Computed values

| crystal | space group | case | method | remark | result | expt. |
|---|---|---|---|---|---|---|
| PtNa₂Se₂ | Cmc2₁, no. 36 | +1.2% uniaxial strain parallel to [010] | DFT-r2SCAN | - | lowest optical phonon frequency at Γ (imaginary shown as negative) 21.16 cm-1 | - |
| In₃Ru₆TaZr₂ | Cmmm, no. 65 | - | AM05 | doubtful: it includes the strain energy of another functional's geometry | formation energy per atom -0.32 eV/atom | - |
| Cs2TlVSe4 | I-42m | at 1 GPa | DFT-HSE06 | - | calculated smallest valence-to-conduction band gap at the same k-point 2.427 eV | - |
| AlCu₂Ta | P4mm, no. 99 | - | DFT-PBEsol | - | K0 166 GPa | - |
| Zn₄BeS₃Te₂ | R3m, no. 160 | -1% biaxial strain parallel to (101̄0) | DFT-PBEsol | - | energy relative to the unstrained structure 1.621 meV per atom; half-trace of the in-plane stress tensor (compression negative) -1.213 GPa | - |
| BeTe | P4₂/mnm, no. 136 | - | DFT-r2SCAN | - | highest Γ-point phonon frequency of the simulation cell 503.9 cm-1 | - |
| B₇NSb₆ | R3, no. 146 | - | DFT-PBEsol | - | formation energy per atom 0.39 eV/atom | - |
| ordered PbGe₀.₂₅Sn₀.₇₅ | Amm2, no. 38 | -1.6% biaxial strain parallel to (010) | DFT-r2SCAN | - | lowest optical phonon frequency at Γ (imaginary shown as negative) 10.46 cm-1 | - |
| IrSr₂Ge | Amm2, no. 38 | - | DFT-HSE06 | - | density of states within about 0.2 eV of the Fermi energy 0.439 states/eV per atom; average vF 4.533 10⁵ m/s | - |
| RuNi5Sn2 | I4/mmm | - | DFT-PBEsol | - | polycrystalline shear wave velocity 2.755 km/s; Debye temperature ΘD from the average sound velocity 391.1 K | - |
| AlB2-type YB₂ | - | - | DFT-PBEsol | - | mean atomic volume 11.8 Å^3/atom | volume = 11.98 Å³/atom (diffraction) |
| Pd₅Ta | Cmmm, no. 65 | - | SevenNet-l3i5 (machine-learned potential) | - | K0 190 GPa | - |
| Co₂Ca₂CSi | C2/m, no. 12 | - | DFT-HSE06 | - | mean atomic volume 16.8 Å^3/atom | - |
| ordered Cs₀.₅Rb₀.₅AgBr₀.₅Cl₁.₅ | Cm, no. 8 | - | PET-MAD-S 1.6 (machine-learned potential) | - | G_VRH 5.96 GPa; VRH Young's modulus 16.11 GPa; Hill-averaged Poisson ratio 0.352; longitudinal sound velocity vl (polycrystalline) 2.555 km/s; polycrystalline shear wave velocity 1.220 km/s; Debye temperature ΘD from the average sound velocity 128.4 K | - |
| ordered Zr₀.₂₅Ti₀.₅Hf₀.₂₅O₂ | Cmmm, no. 65 | at the lattice parameters of ZrTi₂GeO₈ | revTPSS | - | calculated smallest valence-to-conduction band gap at the same k-point 2.637 eV | - |
| wurtzite InSb | P63mc | - | PBEsol+D3(BJ) | - | mean atomic volume 33.5 Å^3/atom | InSb (F-43m): volume = 33.85 Å³/atom (diffraction) |